* rhombohedral Ag2TaSbO6 [R-3]: SevenNet-0 (machine-learned potential) volume 12.4 Å³ per atom
* monoclinic Ge3SSeTe [Cm], neutral O in an interstitial position, 24 atoms per supercell, pure elements as reference: LDA (remark: doubtful: it includes the strain energy of another functional's geometry) defect formation energy -0.98 eV
* ilmenite-type MgGeO3: LDA calculated band gap 3.77 eV [measured: MgGeO3 (Pbca): optical gap = 5.68 eV (polycrystal, 295 K, diffuse reflectance)]
* trigonal Al2NP [P3m1], Ga substitutional on Al (3-fold site), substituted fraction x = 1/18: GGA-PBE substitution energy 1.19 eV
* gamma-GaSe [R3m], neutral Se-on-Ga antisite (site 2 of 2), under -1% of biaxial strain in the (0001) plane, 28-atom cell: LDA net spin moment of the cell 0.998 μB, largest spin moment on one atom 0.355 μB
* Al3P2As [Imm2], (100) surface, 11.8 Å film: WC electron affinity 4.48 eV
* rhombohedral ordered Zr0.5Ti0.5N(11-20) surface [R-3m], 7.8 Å thick film: r²SCAN mean distance to the nearest neighbour 2.068 Å, distance between the film's outermost nuclei 6.161 Å, shortest distance between two atoms 1.973 Å
* monoclinic GeSi2N4 [Pm], C substitutional on N (site 6 of 8), substituted fraction x = 1/16: GGA-PBE calculated widest gap near the Fermi level 2.451 eV, calculated gap between filled and empty levels 0.476 eV
* trigonal ordered W0.5Mo0.5N [P3m1], Nb substitutional on W (site 2 of 2), substituted fraction x = 1/8: AM05 (remark: doubtful: it includes the strain energy of another functional's geometry) substitution energy -1.73 eV
* hexagonal ReB2 [P63/mmc], (10-10) surface, 10.1 Å film: RPBE calculated band gap 0.00 eV
* ScGa2AlO6 [R3], Cd substituting for Ga (site 2 of 2), 1 in 8: vdW-DF-cx (remark: doubtful) net spin moment of the cell 1 μB
* trigonal ordered MoSe1.75Te0.25 [P3m1], neutral vacancy on the Se sublattice (site 3 of 7), 48 atoms per supercell, pure elements as reference: MACE-MPA-0+D3(BJ) (machine-learned potential) defect formation energy 3.04 eV
* hexagonal GeSb4Te7 [P-3m1], neutral Ge-on-Sb antisite (site 1 of 2), 36-atom cell, from the pure elements: r2SCAN+rVV10 defect formation energy 0.40 eV
* BaAl4 [I4/mmm], (100) surface, 9.1 Å film: GGA-PBEsol density of states within about 0.2 eV of the Fermi level 0.494 states/eV per atom
* RuCuAl2 [P4/mmm], (110) surface, 4.3 Å film: GGA-PBEsol work function 4.78 eV
* orthorhombic Ge5C(100) surface [Imm2], 3.8 Å thick film: GGA-PBE surface energy 0.63 J/m²
* tetragonal Na3In [I4/mmm], neutral vacancy on the In sublattice, 32-atom host supercell: GGA-PBEsol density of states within about 0.4 eV of the Fermi level 0.500 states/eV per atom
* trigonal B2NP(11-20) surface [P3m1], 5.8 Å thick film: GGA-PBE ionization potential 5.27 eV
* TiO2, (110) film, thickness ≈ 10 Å, Se substituted for the outermost O: LDA work function 5.63 eV
* trigonal Ga3NP2 [P3m1], C substitutional on N, substituted fraction x = 1/4: GGA-PBEsol substitution energy 1.78 eV
* MgSnBi2 [R3m], neutral Cu interstitial, 28-atom cell: GGA-PBE density of states within about 0.4 eV of the Fermi level 0.239 states/eV per atom
* Zn5SeTe4 [R3m], (11-20) surface, 8.5 Å film: r²SCAN calculated smallest direct gap 2.235 eV
* monoclinic TaNbCN [Pm], neutral vacancy on the Nb sublattice (site 1 of 3), 24 atoms per supercell, pure elements as reference: RPBE (remark: doubtful: it includes the strain energy of another functional's geometry) defect formation energy 0.48 eV
* orthorhombic CsCNO(100) surface [Pnma], 7.8 Å thick film: HSE06@PBE electron affinity 1.02 eV